Calculated properties

PBEsol predicts that a perovskite CrLuO3(100) slab (d_slab = 11.0 Å) (remark: not the ground state) has an ionization potential of 4.01 eV.

PBE gives NbTaO5 (space group Cm) (remark: doubtful) an a-axis lattice constant of 8.601 angstrom and a unit-cell parameter c of 5.849 angstrom.

PBEsol gives a neutral germanium-site vacancy (site 1 of 15) in ordered Ge0.9375Si0.0625 (space group Pm) (32-site supercell) a calculated gap between the highest occupied and lowest unoccupied levels of 0.000 eV.

Experiment gives Ba (Im-3m) a volume of 63.44 Å³/atom (300 K, diffraction). PBE predicts that Ba-I has a V/N of 63.3 Å^3/atom.

r²SCAN predicts that substitutional boron on the germanium site in Th2SiGeO8 (space group I-4m2) (substituted fraction x = 1/4) has a substitutional energy of 0.93 eV.

PBE gives PtOsO4 (space group Cmmm) a DOS within ~0.4 eV of E_F of 0.520 states/eV per atom.

r²SCAN+D4 predicts that B3P2N (space group Cmc21) has a V/N of 9.5 Å^3/atom.

PBE0@PBE predicts that a BiNaTe2(11-20) slab (space group R3m) (d_slab = 5.2 Å) has an electron affinity (EA) of 3.81 eV.

PBEsol predicts that a rock-salt CsCl(001) slab (d_slab = 3.4 Å) has an electron affinity (EA) of 1.17 eV.

LDA gives Sn4S6TeSe (space group Pm) (remark: doubtful: it includes the strain energy of another functional's geometry) an energy relative to the composition-weighted average of Sn2S3Se and Sn2S3Te in their Pm forms of 2.478 meV atom⁻¹.

Experimentally, BP (F-43m) has a band gap of 2.0 eV (adamantine, 300 K). revPBE predicts that c-BP has a calculated band gap of 1.27 eV.

MACE-MPA-0 (machine-learned potential) predicts that SnHf2GeO8 (space group Immm) has an isotropic shear modulus μ (Hill approximation) of 93.56 GPa, an E_Hill of 240.1 GPa, a maximum zone-centre phonon frequency ω_max of the modelled cell of 751.1 cm⁻¹, an energy relative to the composition-weighted average of HfGeO4 and HfSnO4 in their Cmmm forms of 7.023 meV atom⁻¹, a Poisson's ratio (Hill) of 0.283 and a polycrystalline longitudinal sound velocity of 6.283 km/s.

When the (110) surface of InP (F-43m) is measured, the electron affinity is 4.4 eV ((110) face, derived from the photoelectric threshold). LDA predicts that a cubic InP(110) slab (space group F-43m) (d_slab = 12.5 Å) has an electron affinity (EA) of 4.39 eV.

PBEsol predicts that substitutional chlorine on the nitrogen site (next to 5 Hf and 1 Zr) in ordered Hf0.8Zr0.2N (space group I4/m) (6.67% Cl-doped) has a DOS within ~0.4 eV of E_F of 0.326 states/eV per atom.

PBEsol predicts that Sc2LaS3 (space group Immm) has a V/N of 19.6 Å^3/atom.

PBE+D3(BJ) predicts that a neutral tellurium-on-antimony antisite defect (site 2 of 3) in ScSb3Se2Te4 (space group Cm) (30-site supercell) (remark: doubtful) has a net spin magnetisation per cell of 0.081 Bohr magnetons and a highest spin magnetic moment among all atomic sites of 0.010 Bohr magnetons.